Computed values

PET-OMAD-S (machine-learned potential) predicts that AsO10PSb2 [No. 5] (+1.5% uniaxial strain along [001]) has an average volume per atom of 13 Å3/atom. r2SCAN+D3(BJ) predicts that Mo4Se7Te [No. 8] (+1% uniaxial strain along [001]) has a maximum first-shell Te–neighbour separation r_max of 2.708 angstrom and an average transverse strain of -0.189 %. PBE+D3(BJ) predicts that WSSe [Cm] has a min. W–1NN distance of 2.404 angstrom and a maximum first-shell W–neighbour separation r_max of 2.539 angstrom. PET-MAD-S 1.6 (machine-learned potential) predicts that MoNTa [No. 129] (-0.8% uniaxial strain along [100]) has an average volume per atom of 12 Å3/atom. As measured, unstrained MoNTa (P4/nmm) has a volume of 12.34 Å³/atom (diffraction). PBEsol predicts that rock-salt SZr [No. 225] has an elastic stiffness coefficient c44 of 30.61 GPa, a VRH Poisson's ratio of 0.316, a polycrystalline longitudinal sound velocity of 6.274 km/s, a transverse acoustic velocity vT in polycrystalline form of 3.257 km/s and a θD from the mean sound velocity of 420.7 K. GW (G0W0@PBE) gives LaLi3PSb [No. 156] (on the lattice of Li3LaPAs) a theoretical Eg (direct) of 1.115 eV. PBEsol gives AlGaPSb [No. 160] a theoretical Eg (direct) of 0.258 eV. GW (G0W0@PBE) predicts that CsCl-type IRb [No. 221] (on the lattice of KI) has a theoretical Eg (direct) of 5.732 eV. As measured, unstrained IRb (rocksalt, Fm-3m) has a band gap of 6.1 eV. HSEsol predicts that AlB2N2P [No. 8] has a theoretical Eg (direct) of 2.341 eV. PBEsol predicts that Al3As2P [No. 156] (on the lattice of Ga3PAs2) has an elastic stiffness coefficient c13 of 44.98 GPa, an elastic stiffness coefficient c33 of 154.2 GPa, an elastic stiffness coefficient c44 of 36.39 GPa, a VRH Poisson's ratio of 0.282, a polycrystalline longitudinal sound velocity of 6.409 km/s and a transverse acoustic velocity vT in polycrystalline form of 3.530 km/s. rSCAN gives NbSi6Ta2 [No. 21] (on the lattice of Ta2NbGe6) a DOS within ~0.2 eV of EF of 0.336 states/eV per atom. HSE06@PBE gives Ge2SnMgO4 [P4mm] (at 6 GPa) a theoretical band gap Eg of 2.1 eV. PBE predicts that O6Pb2SnZr [No. 225] has a theoretical Eg (direct) of 2.472 eV. PBEsol gives NiRu [No. 156] a DOS within ~0.2 eV of EF of 1.302 states/eV per atom. GW (G0W0@PBE) gives B2 BrRb (+1.5% uniaxial strain along [110]) a theoretical band gap Eg of 6.4 eV. Measurements on unstrained BrRb (rock salt, Fm-3m) find a band gap of 7.2 eV (mostly low-temperature values). SevenNet-l3i5 (machine-learned potential) predicts that Ge2LaLuMg [No. 65] has a bulk modulus K of 68 GPa.